Simulation summary

crystal & symmetry & case & method & result & experiment \\
\hline
(10-11) Ti3C2As surface & P6_3/mmc, No. 194 & - & r²SCAN & surface formation energy 1.91 J/m^2 & - \\
LiGaS2 & Pna21 & - & r²SCAN & calculated bandgap 3.62 eV & band gap = 4.15 eV (orthorhombic Pna21, single crystal, optical absorption) \\
KPt2Se3 & P-3m1, No. 164 & - & HSE06 & calculated bandgap 1.64 eV & - \\
Sr2CuAl7 & P4mm & - & r²SCAN+rVV10 & magnetization M 0.00 μ_B/atom & - \\
(001) Gd2Hg surface & I4/mmm, No. 139 & - & r²SCAN & workfunction 3.26 eV & - \\
scheelite gadolinium vanadate & - & - & r²SCAN+U & calculated lowest direct bandgap 3.30 eV; calculated band gap in the presence of spin-orbit coupling 3.29 eV & - \\
W2Ir3B5 & P-6m2, No. 187 & - & r²SCAN & magnetization M 0.00 μ_B/atom & - \\
(100) La2Ni4CuGe3 surface & P-4m2, No. 115 & without spin polarization & r²SCAN & surface formation energy 1.37 J/m^2 & - \\